{"compound": "rhombohedral TlScK₂F₆", "space_group": "R3", "method": "PBEsol", "calculated minimum direct energy gap [eV]": 4.533}
{"compound": "tetragonal Co₅MgBaP₂", "space_group": "P4/mmm", "method": "MACE-MPA-0 (machine-learned potential)", "lowest optical phonon frequency at Γ (imaginary shown as negative) [cm-1]": 87.37}
{"compound": "orthorhombic AlInPAs", "space_group": "Pmm2", "system": "uniaxial strain ε = -1.5% along [001]", "method": "r²SCAN+D3(BJ)", "calculated minimum direct energy gap [eV]": 1.655}
{"compound": "Al4Ni3Ag", "space_group": "P-4m2", "system": "+1.6% uniaxial strain along [001], other dimensions held", "method": "SCAN+rVV10", "near-Fermi-level density of states (DOS, window half-width ≈ 0.2 eV) [states/eV per atom]": 0.323}
{"compound": "monoclinic Cu₅AgNi₂", "space_group": "C2/m", "system": "(010) in-plane biaxial strain of +1%", "method": "PET-OMat-S (machine-learned potential)", "mean atomic volume [Å3/atom]": 12}
{"compound": "monoclinic C₂H₂Cl₄", "space_group": "P2₁/c", "method": "LDA", "calculated energy gap [eV]": 5.0}
{"compound": "TiB", "space_group": "I41/amd", "method": "r²SCAN+rVV10", "mean atomic volume [Å3/atom]": 11, "experiment": "TiB (Pnma): volume = 10.67 Å³/atom (diffraction)"}
{"compound": "tetragonal MnCuRbTe₂", "space_group": "I-4m2", "method": "TPSS", "largest on-site spin moment [Bohr magnetons]": 4.154}
{"compound": "tetragonal AuFeY₂", "space_group": "P4/mmm", "method": "WC", "spin polarization around the Fermi energy [%]": -33.11, "spin-orbit-induced magnetic anisotropy energy (positive for an easy axis) [meV/atom]": -0.216, "Ku [MJ/m³]": -1.690, "atomic orbital magnetic moment (most magnetic element) [Bohr magnetons]": 0.070}
{"compound": "hexagonal Hf₂Si", "space_group": "P-62m", "method": "LDA", "mean atomic volume [Å3/atom]": 18}
{"compound": "orthorhombic CoPt₂W", "space_group": "Cmcm", "system": "at a pressure of 2 GPa", "method": "HSE06", "near-Fermi-level density of states (DOS, window half-width ≈ 0.2 eV) [states/eV per atom]": 0.409, "spin polarization around the Fermi energy [%]": -5.59, "largest on-site spin moment [Bohr magnetons]": 2.288}
{"compound": "21H-SiC", "system": "(0001) in-plane biaxial strain of -1.5%", "method": "r²SCAN", "strain energy [meV/atom]": 9.373, "average of the two in-plane principal stresses (tension taken as positive) [GPa]": -9.972}
{"compound": "hcp Al", "system": "uniaxial strain ε = +1.6% along [0001]", "method": "EAM (force field)", "mean atomic volume [Å3/atom]": 17, "experiment": "unstrained Al (Fm-3m): volume = 16.41 Å³/atom (diffraction)"}
{"compound": "AlSBr", "space_group": "R3m", "method": "HSE06+D3", "calculated minimum direct energy gap [eV]": 3.691, "ΔE relative to P21/m [meV/atom]": 22.55}
{"compound": "monoclinic AuS", "space_group": "C2/m", "method": "HSE06+D3(BJ)", "remark": "doubtful: it includes the strain energy of another functional's geometry", "enthalpy of formation [eV per atom]": -0.1}
{"compound": "tetragonal VTiO₄", "space_group": "I4₁md", "system": "uniaxial strain ε = +1% along [100]", "method": "PBEsol", "mean atomic volume [Å3/atom]": 10}